We ran r2SCAN on La2Cu2Ag (space group No. 65) and found that its E_form is -0.2 eV per atom.
We ran r2SCAN on BaIn4 (space group No. 139) and found that its mean atomic volume is 30 A^3/atom.
We ran r2SCAN on Ca2HoTaO6 (space group No. 14) and found that its crystal density is 6.68 g/cm^3 and its E_hull (compound itself excluded from the hull) is -1 meV per atom.
We ran RPBE on the (111) surface of LiPd7 (space group Fm-3m) and found that its E_ads(H) from RPBE is -0.55 eV.
When a neutral Au vacancy in Ca2AuSi3 (space group No. 69) is calculated with r2SCAN, the change in total cell magnetization due to one vacancy is 0.00 μ_B.
When K2WO4 (potassium tungstate) (space group No. 139) is calculated with r2SCAN, the bulk elastic modulus is 92 GPa.
We ran r2SCAN on LiIn2AsTe2 (space group No. 119) (NSP calculation) and found that its E_form is -0.6 eV per atom.
When PdSbO4 (space group No. 65) is calculated with r2SCAN, the maximum magnetic moment on an individual atom is 0.49 μ_B, the μ_0M_s is 0.00 T, the absolute value of the spin polarization at E_F is 0.00 % and the lowest energy among non-FM spin configurations, referenced to FM is -18 meV per magnetic atom.
We ran r²SCAN, against HSE06's band edges on Li on Mg's site in Mg3CdS4 (space group P-43m) and found that its acceptor level above the VBM is 1.11 eV, its deepest defect level measured from the nearest band edge is 1.11 eV, its defect PL peak position is 1.79 eV and its classical barrier for nonradiative carrier capture is 0.93 eV.
When interstitial N in Mo2Si (space group I4/mcm) is calculated with r2SCAN, the N–host binding energy for a single guest atom is -0.63 eV, the relaxation volume Ω_rel of an interstitial nitrogen atom is 9.6 Å³ and the difference in total cell magnetic moment (with minus without one interstitial N atom) is 0.00 μ_B.
When CuAl2-type diiron boride is calculated with r2SCAN, the E_form is -0.2 eV per atom. As measured, it has a formation enthalpy of -71.13 kJ/mol (298 K).
When the (041) surface of KLuZnSe3 (space group Cmcm) is calculated with r2SCAN (remark: perhaps lowered by a distortion), the surface energy is 0.4 J/m².
We ran optB88-vdW on PtTe2 (space group P-3m1) and found that its E_exf per unit area is 29.8 meV Å⁻².
We ran r2SCAN on Nb3Ga2 (space group No. 127) and found that its mean atomic volume is 17 A^3/atom. Experimentally, it has a volume of 16.77 Å³/atom (diffraction).
When Nb3Te (100) (space group No. 223) is calculated with r2SCAN, the surface energy is 1.9 J/m².
We ran RPBE on the (121) surface of Cu3Ag2 (space group P4/m) (remark: relaxed again to a volume 8% larger than its try's) and found that its E_ads(H) from RPBE is -0.09 eV, its OH adsorption energy (RPBE) is 0.22 eV and its energy of adsorption of H minus that of OH using the Hammer–Hansen–Nørskov revised PBE (RPBE) functional is -0.31 eV.